Computed values

B2 CuBe was studied in DFT (PBEsol), where its volume equals 9 Å³ per atom. When it is measured, the volume is 9.82 Å³/atom (diffraction).

Within r2SCAN+D4, Ga3AlTeSe3 (space group P1) is found to have a volume of 27 Å³ per atom.

Within DFT (PBEsol), HfZrOsPdSb2 (space group R3m) is found to have an energy of formation of -0.7 eV per atom.

NaAgAs2Se4 (space group Pc) was studied in r2SCAN meta-GGA, where its volume equals 26 Å³ per atom.

Within r2SCAN meta-GGA, AlSi4As (space group Pmn21) (temperature: 300) is found to have a lattice thermal conductivity along c at 300 K by the Boltzmann equation in r2SCAN of 37.69 W/(m K).

Li2GeSe2 (space group P21/m) was studied in r2SCAN+rVV10, where its shear modulus equals 11 GPa and its Young's modulus equals 30 GPa.

Bi2SnS4 (space group Pnma) was studied in r2SCAN meta-GGA, where its calculated least direct gap equals 1.46 eV.

Within PBEsol+DMFT at 600 K with a fixed double counting, paramagnetic, with an assumed rate for phonons, Fe3Co2NiSi2 (space group R3m) (double counting: fixed, bands: pbesol, kelvin: 600) is found to have a paramagnet's resistivity at 600 K by DMFT of 175 μΩ cm and a paramagnet's Seebeck coefficient at 600 K by DMFT of -32 μV/K.

Within r2SCAN+rVV10, LiAg3Si2O6 (space group Pc) is found to have a net moment of 0.0 μB per atom.

Within r2SCAN+rVV10, Cu2WTe4 (space group I-42m) (temperature: 300) is found to have a lattice thermal conductivity in its best direction at 300 K by the Boltzmann equation in r2SCAN of 4.60 W/(m K), a mean lattice thermal conductivity with one isotope of each element at 300 K by the Boltzmann equation in r2SCAN of 3.56 W/(m K), a share of the heat-carrying phonons' scattering that is by four-phonon collisions at 300 K by the Boltzmann equation in r2SCAN of 8.6 %, a free path beyond which half of the heat is carried at 300 K by the Boltzmann equation in r2SCAN of 56.7 nm, a lattice thermal conductivity along a at 300 K by the Boltzmann equation in r2SCAN of 4.60 W/(m K) and a lattice thermal conductivity along b at 300 K by the Boltzmann equation in r2SCAN of 4.60 W/(m K).

Within r2SCAN meta-GGA, a (201) slab of La5Pb2Ge2 (space group Cmce) is found to have a work function of 3.3 eV.

Rb3Po4O12 (space group Im-3m) was studied in isotropic Eliashberg theory in PBEsol, where its superconducting temperature by isotropic Eliashberg theory equals 7.1 K.

Within Boltzmann equation in r2SCAN, LuTa7O19 (space group P-6c2) is found to have a share of the lattice thermal conductivity that is tunnelling between modes at 300 K by the Boltzmann equation in r2SCAN of 42.00 % and a mean width of the phonons, as a share of their frequency, at 300 K by the Boltzmann equation in r2SCAN of 5.50 %.

Within r2SCAN meta-GGA, Ir3Sn2Bi (space group P-62m) is found to have a resistivity at 300 K of 12 μΩ cm.

Na4Al2TaNbO10 (space group P21) was studied in r2SCAN meta-GGA, where its density equals 4.46 g/cm³ and its cohesive energy equals 5.81 eV/atom.

Within Boltzmann equation in r2SCAN+rVV10, Zn7CoTe8 (space group Pmm2) (remark: without scattering by spins) is found to have a ratio of the best direction's lattice thermal conductivity to the worst's at 300 K by the Boltzmann equation in r2SCAN of 1.08, a lattice thermal conductivity in its worst direction at 300 K by the Boltzmann equation in r2SCAN of 18.40 W/(m K), a mean lattice thermal conductivity at 300 K by the Boltzmann equation in r2SCAN of 19.03 W/(m K) and a mean lattice thermal conductivity in r2SCAN with dispersion forces at 300 K in grains of 50 nm of 4.3 W/(m K).

Bi2Ge4Se7 (space group P-3) was studied in r2SCAN+D4, where its energy of formation equals -0.3 eV per atom.

Within r2SCAN+rVV10, Na3BaNiBi5 (space group P21/m) (spin-restricted) is found to have an energy of formation of -0.4 eV per atom.

Within r2SCAN meta-GGA, Ba2BiAlSe5 (space group Pnma) is found to have an energy of formation of -1.5 eV per atom.

Within r2SCAN+rVV10, Li2CdSi (space group P63/mmc) is found to have an energy of formation of -0.2 eV per atom.

YAl3N4 (space group Cm) was studied in r2SCAN+rVV10, where its net moment equals 0.0 μB per atom.

V3O7F (space group Pmmn) was studied in HSE06 hybrid DFT, where its calculated band gap equals 4.2 eV.

Within r2SCAN+rVV10, SrPtSb (space group P-6m2) is found to have a density of 8.44 g/cm³, an energy above competing phases of 6 meV/atom, a cohesive energy of 4.68 eV/atom and a states at Fermi level of 0.45 per eV per atom.

NaLiGa2Te4 (space group I-4) was studied in r2SCAN+rVV10, where its shear modulus equals 9 GPa and its Young's modulus equals 24 GPa.